First-principles data

* CdHgSe2 (P-4m2), 3 + 3 superlattice: Stillinger-Weber (force field) Hill-averaged shear modulus G_H 24.44 GPa, VRH Young's modulus 63.48 GPa, ν_H 0.299, longitudinal acoustic velocity (polycrystalline average) 3.487 km/s, transverse sound velocity v_t of the polycrystalline aggregate 1.868 km/s, Debye characteristic temperature from elastic data 204.8 K
* AgLi3H4Se2S2 (#3), (2,2) superlattice: PET-OMat-S (machine-learned potential) (remark: doubtful: the cell is unstable against strain in DFT) Hill-averaged shear modulus G_H 5.41 GPa, VRH Young's modulus 14.89 GPa, ν_H 0.377, longitudinal acoustic velocity (polycrystalline average) 3.155 km/s, transverse sound velocity v_t of the polycrystalline aggregate 1.403 km/s, Debye characteristic temperature from elastic data 180.3 K
* In4SeS (#166), (2,2) superlattice: PET-MAD-S 1.6 (machine-learned potential) Hill-averaged shear modulus G_H 16.09 GPa, VRH Young's modulus 39.80 GPa, elastic stiffness coefficient c11 41.56 GPa, elastic stiffness coefficient c12 13.63 GPa, elastic stiffness coefficient c13 17.52 GPa, elastic stiffness coefficient c33 47.49 GPa
* Ta2Nb2Mn3Fe (Pmm2), 2 + 2 superlattice: PET-OMat-S (machine-learned potential) Hill-averaged shear modulus G_H 88.09 GPa, VRH Young's modulus 231.4 GPa, max. Γ phonon freq. (computed cell) 267.6 cm⁻¹, ν_H 0.314, longitudinal acoustic velocity (polycrystalline average) 5.414 km/s, transverse sound velocity v_t of the polycrystalline aggregate 2.822 km/s
* GaAlTiCd (#25), (2,2) superlattice: GGA-PBEsol (remark: doubtful: differences from other cells or methods may come from unequal k-meshes, smearings or other settings) Hill-averaged shear modulus G_H 63.65 GPa, VRH Young's modulus 159.1 GPa
* BeAlGaTe4 (I-4), 1 + 1 superlattice: PET-OMat-S+D3(BJ) (machine-learned potential) Hill-averaged shear modulus G_H 26.33 GPa, VRH Young's modulus 64.55 GPa, elastic stiffness coefficient c11 63.35 GPa, elastic stiffness coefficient c12 30.56 GPa, elastic stiffness coefficient c13 27.19 GPa, elastic stiffness coefficient c33 57.46 GPa
* V2CSn MAX phase (#194): PET-MAD-S 1.6 (machine-learned potential) Hill-averaged shear modulus G_H 81.20 GPa, VRH Young's modulus 206.0 GPa, elastic stiffness coefficient c11 238.8 GPa, elastic stiffness coefficient c12 90.62 GPa, elastic stiffness coefficient c13 101.1 GPa, elastic stiffness coefficient c33 276.8 GPa
* CuLiBa2As2 (#38), (2,2) superlattice: PET-MAD-S 1.6 (machine-learned potential) Hill-averaged shear modulus G_H 17.76 GPa, VRH Young's modulus 45.54 GPa, ν_H 0.282, longitudinal acoustic velocity (polycrystalline average) 3.592 km/s, transverse sound velocity v_t of the polycrystalline aggregate 1.979 km/s, Debye characteristic temperature from elastic data 210.8 K
* In4Rh2YLa (#38), (1,1) superlattice: PET-OMat-S (machine-learned potential) Hill-averaged shear modulus G_H 26.50 GPa, VRH Young's modulus 71.69 GPa, max. Γ phonon freq. (computed cell) 173.3 cm⁻¹, ν_H 0.353, longitudinal acoustic velocity (polycrystalline average) 3.793 km/s, transverse sound velocity v_t of the polycrystalline aggregate 1.809 km/s
* In2NaKAs2 (#8), (1,1) superlattice: SevenNet-0 (machine-learned potential) Hill-averaged shear modulus G_H 7.11 GPa, VRH Young's modulus 18.66 GPa, max. Γ phonon freq. (computed cell) 168.3 cm⁻¹, ν_H 0.313, longitudinal acoustic velocity (polycrystalline average) 2.562 km/s, transverse sound velocity v_t of the polycrystalline aggregate 1.336 km/s
* rock-salt strontium oxide (#225): rigid-ion Morse (force field) Hill-averaged shear modulus G_H 41.56 GPa, VRH Young's modulus 105.5 GPa, elastic stiffness coefficient c11 171.5 GPa, elastic stiffness coefficient c12 28.42 GPa, elastic stiffness coefficient c44 28.41 GPa, ν_H 0.269 [experiment: shear modulus = 58.7 GPa, Young's modulus = 143 GPa (cubic, polycrystal, 293 K), C11 = 160.1 GPa (rock salt, single crystal), C12 = 43.5 GPa (rock salt, single crystal), C44 = 56 GPa (NaCl type, single crystal, 298 K), Poisson's ratio = 0.21]
* Mo2CoNi (I4/mmm): SevenNet-l3i5 (machine-learned potential) Hill-averaged shear modulus G_H 54.10 GPa, VRH Young's modulus 152.2 GPa, elastic stiffness coefficient c11 309.4 GPa, elastic stiffness coefficient c12 293.4 GPa, elastic stiffness coefficient c13 220.1 GPa, elastic stiffness coefficient c33 366.8 GPa